DFT results

At the LDA level, Au (Im-3m) shows a density of states within about 0.2 eV of the Fermi level of 0.296 states/eV per atom and a mean Fermi velocity of 13.60 10⁵ m/s. At the optB88-vdW level, Au$_4$Br$_3$N$_3$ (C2) (remark: doubtful) shows a density of states within about 0.2 eV of the Fermi level of 0.207 states/eV per atom. At the LAK level, MoP (P63/mmc) shows a density of states within about 0.2 eV of the Fermi level of 0.398 states/eV per atom and a mean Fermi velocity of 6.307 10⁵ m/s. According to r2SCAN, Si$_2$TiZr (Pmm2) (at 15 GPa) has a density of states within about 0.2 eV of the Fermi level of 0.449 states/eV per atom and a mean Fermi velocity of 5.463 10⁵ m/s. At the r2SCAN level, HfNbSi$_2$ (Immm) shows a density of states within about 0.2 eV of the Fermi level of 0.378 states/eV per atom and a mean Fermi velocity of 6.525 10⁵ m/s. At the PBEsol level, WMoGe2Si2 (Amm2) (+1% biaxial strain in the (001) plane) (remark: doubtful) shows a density of states within about 0.2 eV of the Fermi level of 0.148 states/eV per atom. At the LDA level, TaHfS2Se2 (P-6m2) (on the lattice of TaMoS2Se2) shows a density of states within about 0.2 eV of the Fermi level of 0.605 states/eV per atom. According to r2SCAN, Ca$_3$Pb (Pm-3m) (+2% biaxial strain in the (110) plane, other dimensions held) (remark: doubtful: the average over energy may be far from the value at the Fermi level itself, and can even change the other way) has a density of states within about 0.2 eV of the Fermi level of 0.463 states/eV per atom and a mean Fermi velocity of 1.421 10⁵ m/s. According to PBEsol, C$_4$Nb$_3$Ta (C2/m) (on the lattice of TaNb3N4) has a density of states within about 0.2 eV of the Fermi level of 0.337 states/eV per atom. According to r2SCAN, AlWCO (P3m1) has a density of states within about 0.2 eV of the Fermi level of 0.409 states/eV per atom and a mean Fermi velocity of 3.368 10⁵ m/s. According to LDA, CGe$_2$Pb$_3$ (P3m1) has a density of states within about 0.2 eV of the Fermi level of 0.284 states/eV per atom, a shear modulus (Hill average) of 29.93 GPa, a Young's modulus (Hill average) of 76.39 GPa, an elastic constant C11 of 98.64 GPa, an elastic constant C12 of 38.56 GPa and an elastic constant C13 of 30.58 GPa. According to PBEsol, Cl$_6$PRbZr$_2$ (P4/mmm) has a density of states within about 0.2 eV of the Fermi level of 1.223 states/eV per atom. At the revPBE+SOC level, Mo$_2$P$_4$TaW (Pmm2) (+0.8% biaxial strain in the (001) plane) shows a density of states within about 0.2 eV of the Fermi level of 0.381 states/eV per atom. According to GFN1-xTB (tight binding), LiS$_6$Ti$_3$ (P-3m1) (+3% biaxial strain in the (0001) plane) (remark: doubtful: it relaxed to a cell whose proportions differ from the given one's by over 8%) has a density of states within about 0.2 eV of the Fermi level of 1.216 states/eV per atom, an energy relative to the unstrained cell of 10.57 meV/atom and a mean in-plane stress, positive in tension of 3.227 GPa. According to PBE, PbSnTe$_2$ (Pmma) (+1% biaxial strain in the (001) plane, other dimensions held) (remark: doubtful) has a density of states within about 0.2 eV of the Fermi level of 0.081 states/eV per atom. At the r2SCAN level, delta-molybdenum monocarbide shows a density of states within about 0.2 eV of the Fermi level of 0.615 states/eV per atom, a mean Fermi velocity of 6.144 10⁵ m/s, a shear modulus (Hill average) of 171.8 GPa, a Young's modulus (Hill average) of 442.8 GPa, an elastic constant C11 of 680.3 GPa and an elastic constant C12 of 183.2 GPa. At the PBE level, Au3Ag2Cu2Al2 (P3m1) (on the lattice of Au3Ag2Cu2In2) shows a density of states within about 0.2 eV of the Fermi level of 0.291 states/eV per atom. According to vdW-DF-C09, FeCo (P-6m2) has a density of states within about 0.2 eV of the Fermi level of 1.692 states/eV per atom and a mean Fermi velocity of 2.592 10⁵ m/s. At the PBE level, WVC2 (Pmm2) (+3% biaxial strain in the (001) plane) shows a density of states within about 0.2 eV of the Fermi level of 0.737 states/eV per atom and a mean Fermi velocity of 3.026 10⁵ m/s. According to LAK, iron(II) chloride (P4$_2$/mnm) (remark: not the ground state) has a density of states within about 0.2 eV of the Fermi level of 1.192 states/eV per atom, a spin polarisation near the Fermi level of -100 % and a largest spin moment on one atom of 3.662 μB. As measured, FeCl2 (hexagonal, R-3m) has an ordered moment of 4.4 μB (for Fe, neutron diffraction). At the PBE level, La2BiO2 (I4/mmm) (remark: doubtful) shows a density of states within about 0.2 eV of the Fermi level of 0.157 states/eV per atom. At the AM05 level, vacancy-ordered double perovskite cesium hexachlorotungstate(IV) (Fm-3m) shows a density of states within about 0.2 eV of the Fermi level of 1.429 states/eV per atom. According to PBE, GaMn$_3$ (Pm) (+1.5% biaxial strain in the (001) plane, other dimensions held) has a density of states within about 0.2 eV of the Fermi level of 0.832 states/eV per atom and a largest spin moment on one atom of 2.465 μB. Experimentally, unstrained GaMn3 (I4/mmm) has an ordered moment of 2 μB (powder, for Mn, neutron diffraction). According to r2SCAN, CoRu (P3m1) has a density of states within about 0.2 eV of the Fermi level of 0.973 states/eV per atom, a spin polarisation near the Fermi level of -12.23 % and a largest spin moment on one atom of 1.914 μB. According to r2SCAN, IrNiRu$_2$ (P2/m) (at 5 GPa) has a density of states within about 0.2 eV of the Fermi level of 1.145 states/eV per atom and a mean Fermi velocity of 4.110 10⁵ m/s. At the PBEsol level, Pd2Au3In2Si3 (P2/m) shows a density of states within about 0.2 eV of the Fermi level of 0.295 states/eV per atom. According to PBE+D3(BJ), trigonal InAlBi2 (#156) (remark: doubtful) has a density of states within about 0.2 eV of the Fermi level of 0.037 states/eV per atom. At the LDA level, Mn$_6$PdRu (P-6m2) (+0.75% biaxial strain in the (0001) plane) shows a density of states within about 0.2 eV of the Fermi level of 1.096 states/eV per atom. According to LAK, Mo$_3$Nb$_2$ (I4/mmm) has a density of states within about 0.2 eV of the Fermi level of 0.525 states/eV per atom. According to PBEsol, Ag$_2$In$_2$Sn (Cm) (+1% biaxial strain in the (100) plane) has a density of states within about 0.2 eV of the Fermi level of 0.381 states/eV per atom, an energy relative to the unstrained cell of 0.188 meV/atom and a mean in-plane stress, positive in tension of 0.043 GPa. According to PBE+D3(BJ), HfPtSe2Te2 (Pm) (on the lattice of HfZrSe2Te2) has a density of states within about 0.2 eV of the Fermi level of 0.210 states/eV per atom. According to LDA, NbTaP2 (P-6m2) (remark: doubtful) has a density of states within about 0.2 eV of the Fermi level of 0.190 states/eV per atom.